DFT results

O2 Sc1 Se1 Y1 (P21/m, No. 11), calculated at 300 K
functional: r2SCAN
phonon frequency at which cumulative κ_lat reaches 50% of the total: 65 cm^-1
phonon frequency at which cumulative κ_lat reaches 90% of the total: 229 cm^-1

Cs1 Cu3 S2 (P-3m1, No. 164)
functional: r2SCAN+rVV10 and r2SCAN
position of the strongest infrared absorption band: 355 cm^-1
integrated IR intensity (strongest peak): 194 km/mol
total IR intensity: 339 km/mol
max. polar LO freq.: 441 cm^-1

Mo1 P2 (Cmc21, No. 36)
functional: r2SCAN
room-temperature resistivity: 40 μΩ cm
experiment: resistivity 25.78 μΩ cm (orthorhombic Cmc21, single crystal, 300 K, four-probe resistivity)

Mo2 O11 Ta2 (R-3m, No. 166), mobile holes (h⁺)
functional: r2SCAN+SOC
Seebeck coefficient (1e+18 cm⁻³ doping, 900 K): 854 μV/K
Seebeck coefficient (1e+19 cm⁻³ doping, 900 K): 656 μV/K
Seebeck coefficient (1e+20 cm⁻³ doping, 900 K): 457 μV/K
Seebeck coefficient (1e+21 cm⁻³ doping, 900 K): 257 μV/K